Computed values

Crystal & Space group & Theory & Volume [Å³/atom] & expt. \\
\hline
V6Ag3C4 & P-31m & DFT (r2SCAN) & 11.9 & - \\
Cd$_{8}$Zn$_{24}$OTe$_{31}$ & R3m, #160 & DFT (r2SCAN) & 29.4 & - \\
Ta$_{3}$Ru$_{12}$Ga$_{10}$Ge & Amm2, #38 & DFT (r2SCAN) & 14.1 & - \\
Mg$_{7}$AlSbTe$_{7}$ & Pmm2, #25 & r²SCAN+rVV10 & 32.8 & - \\
BaMgPF & P4/nmm, #129 & hybrid DFT (HSE06) & 22.2 & - \\
Ga5Al3GeO14 & C2/m & DFT (r2SCAN) & 10.2 & - \\
Cs3BiS3 & P213 & r²SCAN+rVV10 & 38.1 & - \\
beta-elemental tin & I4$_{1}$/amd, #141 & r²SCAN+rVV10 & 27.1 & volume = 27.06 Å³/atom (298 K, diffraction) \\
SrPb$_{4}$Bi$_{5}$Cu$_{5}$O$_{10}$Se$_{5}$ & P4/n, #85 & DFT (r2SCAN) & 18.6 & - \\
YCu$_{4}$Al$_{8}$ & I4/mmm, #139 & DFT (r2SCAN) & 15.0 & - \\
BaYSnP$_{3}$ & Pnma, #62 & r²SCAN+rVV10 & 27.0 & - \\
Ca2MgIr2 & P4/mbm & DFT (r2SCAN) & 21.4 & - \\
Zr$_{6}$Cu$_{3}$Bi$_{2}$Sb$_{7}$ & P$\bar{4}$m2, #115 & DFT (r2SCAN) & 22.6 & - \\
Cd$_{4}$BeS$_{5}$ & I$\bar{4}$, #82 & hybrid DFT (HSE06) & 22.7 & - \\
B$_{2}$AsP & P$\bar{4}$m2, #115 & DFT (r2SCAN) & 12.6 & - \\
CeYN$_{2}$ & R$\bar{3}$m, #166 & DFT (r2SCAN) & 15.5 & - \\
Ti$_{3}$SnN$_{2}$ & P6$_{3}$/mmc, #194 & DFT (r2SCAN) & 12.6 & - \\
CuAsSe$_{2}$ & Pca2$_{1}$, #29 & r²SCAN+rVV10 & 24.6 & - \\
NiPtTe$_{4}$ & P2/m, #10 & r²SCAN+rVV10 & 23.8 & - \\
TaSiAs & Pnma & DFT (r2SCAN) & 16.1 & TaSiAs (P4/nmm): volume = 16.03 Å³/atom (diffraction) \\
pyrite-type platinum diantimonide & - & r²SCAN+rVV10 & 22.6 & volume = 22.28 Å³/atom (diffraction) \\
pentaniobium trisilicide (Nb$_{5}$Si$_{3}$) & I4/mcm, #140 & DFT (r2SCAN) & 16.1 & volume = 15.91 Å³/atom (diffraction) \\
AgRh3V2O10 & R-3m & r²SCAN+rVV10 & 12.5 & - \\
HgGa$_{4}$As$_{4}$S & R3m, #160 & hybrid DFT (HSE06) & 23.4 & - \\
CaSnTe$_{2}$ & P4/mmm, #123 & r²SCAN+rVV10 & 32.1 & - \\
Ca3SiO & P63/mmc & hybrid DFT (HSE06) & 21.2 & Ca3SiO (Pnma): volume = 20.98 Å³/atom (diffraction) \\
TiSiSe & P4/nmm, #129 & r²SCAN+rVV10 & 16.2 & - \\
CuZn$_{2}$AlP$_{8}$ & P2$_{1}$/c, #14 & r²SCAN+rVV10 & 19.1 & - \\
Mg26O25 & Pmmm & DFT (r2SCAN) & 11.1 & - \\
Nd$_{4}$C$_{3}$O$_{4}$ & P2/m, #10 & DFT (r2SCAN) & 16.5 & - \\
CrV$_{2}$O$_{4}$ & I4$_{1}$/amd, #141 & DFT (r2SCAN) & 10.4 & - \\
Ta$_{2}$W$_{2}$Co$_{2}$PbSn & Pmma, #51 & DFT (r2SCAN) & 18.7 & - \\